First-principles data

Crystal, Symmetry, System, Theory, Remark, Result, lab value
h-BN, -, +1.2% [1-100] uniaxial strain, rev-vdW-DF2, -, lattice constant a 2.531 angstrom; lattice constant c 6.552 angstrom; density 2.284 g/cm³; mean nearest-neighbor separation 1.453 angstrom; d_min(B–first shell) 1.453 angstrom; distance from B to its farthest first-shell neighbor 1.463 angstrom, "unstrained BN (hexagonal (h-BN), P63/mmc): a = 2.504, c = 6.661 Å; unstrained BN (layered, graphite-like, P63/mmc): density 2.25 g/cm³"
Ti3SiO8, #65, -, DFT (PBE), -, atomic volume 10.0 A^3/atom, -
alumotantite (TaAlO4), -, (001) in-plane biaxial strain of +0.5%, PET-MAD-S 1.6 (machine-learned potential), -, atomic volume 10.1 A^3/atom, unstrained TaAlO4 (Pbcn): volume 10.06 Å³/atom (diffraction)
SrMn2As2, P-3m1, +2% biaxial strain in the (0001) plane, DFT (PBEsol), not the ground state, atomic volume 20.3 A^3/atom, -
Tl, P63/mmc, -1% biaxial strain in the (0001) plane, DFT (r2SCAN), "doubtful: the k-mesh, or the interpolation on it, may be too coarse; without LO-TO splitting", maximum zone-center phonon frequency (no LO-TO splitting) 85 cm^-1, -
gallium arsenide GaAs, -, (001) in-plane biaxial strain of +1.5%, DFT (r2SCAN), -, lowest ω_opt(Γ) (< 0 if imaginary) 258.0 cm^-1, -
SrLuCuS3, Cmcm, -1.5% biaxial strain in the (001) plane, DFT (r2SCAN), -, lattice constant a 3.835 angstrom; unit-cell parameter b 12.78 angstrom; lattice constant c 10.09 angstrom; density 5.669 g/cm³; mean nearest-neighbor separation 2.481 angstrom; d_min(Sr–first shell) 2.942 angstrom, "SrLuCuS3 (Cmcm): a = 3.91, b = 12.942, c = 10.019 Å (polycrystal, powder X-ray diffraction, on the paper's own axes)"
GeSiO4, #65, pressure: 6 GPa, PBEsol+D3, -, calculated smallest valence-to-conduction band gap at the same k-point 2.987 eV, -
potassium platinum chloride K2PtCl4, #123, -, DFT (r2SCAN), -, formation enthalpy -1.58 eV atom⁻¹, formation enthalpy -1.578 eV/atom (298 K)
GaAlAsSb, R3m, -, DFT (PBE), -, G_VRH 32.10 GPa; Hill Young's modulus EH 79.91 GPa; C11 97.71 GPa; C12 31.01 GPa; C13 25.88 GPa; C33 108.3 GPa, -
SnPbO3, Amm2, -3.6% biaxial strain in the (001) plane, DFT-LDA, -, lattice constant a 3.880 angstrom; unit-cell parameter b 5.513 angstrom; lattice constant c 5.945 angstrom; density 9.767 g/cm³; mean nearest-neighbor separation 2.058 angstrom; d_min(O–first shell) 1.959 angstrom, unstrained SnPbO3 (phase not stated): density 8.1 g/cm³
tetragonal TiPbO3, #99, "under uniaxial strain of +1.6% in the [001] direction, other dimensions fixed", hybrid DFT (HSE06), -, calculated smallest valence-to-conduction band gap at the same k-point 3.893 eV, -
CoRh2O4, Fd-3m, "-2.25% biaxial strain in the (001) plane, other dimensions held", DFT (PBE), -, mean nearest-neighbor separation 1.966 angstrom; d_min(Co–first shell) 1.933 angstrom; distance from Co to its farthest first-shell neighbor 1.933 angstrom, -
hafnium ruthenium nitride HfRuN2, #187, -, DFT-LDA, -, formation enthalpy -0.56 eV atom⁻¹, -
Sb4S4BrI3, Pm, +0.5% uniaxial strain along [001], PBE+D3(BJ), -, hole effective mass (harmonic mean over directions) 1.067 m_0; E_strained − E_unstrained 0.042 meV/atom; stress along the uniaxial loading direction (positive for tension) 0.122 GPa, -
SnGeO4, #113, -, DFT (r2SCAN), -, atomic volume 10.7 A^3/atom, -